First-principles data

compound  symmetry  system  functional  remark  result  measured
I2SSb2Se  Pmn21  -  MACE-MPA-0+D3(BJ) (machine-learned potential)  -  volume 30.9 Å³/atom  -
TiCoSi  P-62m  +2% uniaxial strain along [1-100], other dimensions held  PET-OMat-S (machine-learned potential)  -  energy relative to the unstrained cell 4.423 meV/atom; uniaxial stress, positive in tension 5.377 GPa  -
BaGa6Zr  P4/mmm  -  PBEsol  -  density 6.645 g/cm³; mean distance to the nearest neighbour 2.947 Å; lattice constant a 4.308 Å; lattice constant c 8.709 Å; mean distance from the Ga site to its 12 nearest neighbours 3.060 Å  -
DyMn2CP  Cmcm  -  PBE  -  formation energy -0.71 eV/atom  -
lithium indium ditelluride  P3m1  -  PBE+D3(BJ)  doubtful: so small a gap may close between the k-points  computed band gap 0.09 eV  LiInTe2 (chalcopyrite, I-42d): band gap = 1.46 eV
rhombohedral sodium metaniobate  R3c  -  PBEsol  -  density 4.555 g/cm³; mean distance to the nearest neighbour 1.998 Å; lattice constant a 5.494 Å; lattice constant c 13.71 Å; mean distance from the Na site to its 6 nearest neighbours 2.481 Å  a = 5.481, c = 13.685 Å (12 K, neutron powder diffraction); NaNbO3 (perovskite type): density = 4.556 g/cm³ (X-ray cell volume)
Ge2Ni2Pt4Si  Amm2  biaxially strained by -1% in the (001) plane  PBEsol  -  volume 13.8 Å³/atom  -
ScNbS4  P2/m  +1.5% biaxial strain in the (100) plane  rev-vdW-DF2  -  density of states within about 0.2 eV of the Fermi level 0.127 states/eV per atom; energy relative to the unstrained cell 4.181 meV/atom; mean in-plane stress, positive in tension 2.190 GPa  -
TaMoSeTe3  -  sheet, +1% uniaxial strain in its plane, at right angles to a shortest lattice vector  PBEsol  -  density of states within about 0.2 eV of the Fermi level 0.810 states/eV per atom; energy relative to the unstrained cell 0.758 meV/atom; uniaxial stress, positive in tension 0.737 N/m  -
Al2NiRh  P4/mmm  biaxially strained by -2.4% in the (001) plane  PBEsol  -  density of states within about 0.2 eV of the Fermi level 0.371 states/eV per atom; mean Fermi velocity 5.280 10⁵ m/s; energy relative to the unstrained cell 8.791 meV/atom; mean in-plane stress, positive in tension -4.383 GPa  -
CGeMn2Y  Cmcm  (100)-layered antiferromagnetic order  optB86b-vdW  -  net magnetic moment 0.00 μB/atom  -
Ru4GeSi3  R3  +2.4% uniaxial strain along [0001]  PET-OMat-S (machine-learned potential)  -  energy relative to the unstrained cell 6.387 meV/atom; uniaxial stress, positive in tension 6.184 GPa  -
La2BiAlO6  P4/mmm  -  PBE  doubtful  density of states within about 0.2 eV of the Fermi level 0.510 states/eV per atom  -
Cu3GaO3  R32  -  MACE-MPA-0 (machine-learned potential)  without LO-TO splitting  highest zone-center phonon frequency 655 cm-1  -
silicon(IV) oxide  Cc  -  HSE06@PBE  -  computed band gap 7.42 eV  SiO2 (amorphous): band gap = 8.9 eV (approximate)
LaPrSi4Zn6  P6/mmm  biaxially strained by -2.4% in the (0001) plane  PBEsol  -  spin polarisation near the Fermi level 47.44 %; largest spin moment on one atom 2.053 μB; mean in-plane stress, positive in tension -2.979 GPa  -
rhodium monosilicide  P21/c  -  vdW-DF-cx  -  density of states within about 0.2 eV of the Fermi level 0.097 states/eV per atom  -
NiPtSi  F-43m  -  PBE  without LO-TO splitting  highest zone-center phonon frequency 354 cm-1  -
Al3Sn  Cmmm  -  PET-OMat-S (machine-learned potential)  without LO-TO splitting  highest zone-center phonon frequency 241 cm-1  -
CPRbTi2  P4mm  -  PET-OMAD-S (machine-learned potential)  -  elastic constant C11 103.9 GPa; elastic constant C12 68.16 GPa; elastic constant C13 22.14 GPa; elastic constant C33 63.45 GPa; elastic constant C44 0.28 GPa  -
AlN6Sc5  C2/m  biaxially strained by -2% in the (001) plane  PBE  -  lattice constant a 9.726 Å; lattice constant b 4.380 Å; lattice constant c 6.324 Å; density 4.345 g/cm³; mean distance to the nearest neighbour 2.163 Å; shortest distance from Sc to its first shell of neighbours 2.172 Å  -
BaO6Sc2Sn  R3  -  MACE-MPA-0 (machine-learned potential)  -  bulk modulus 125 GPa  -
GaMn3  P21/m  -  PBE  -  shortest distance from Ga to its first shell of neighbours 2.517 Å; longest distance from Ga to its first shell of neighbours 2.662 Å  -
Mo3Se4Te4Ti  Pm  biaxially strained by +1.2% in the (001) plane  rev-vdW-DF2  -  density of states within about 0.4 eV of the Fermi level 0.510 states/eV per atom; energy relative to the unstrained cell 2.755 meV/atom; mean in-plane stress, positive in tension 1.657 GPa  -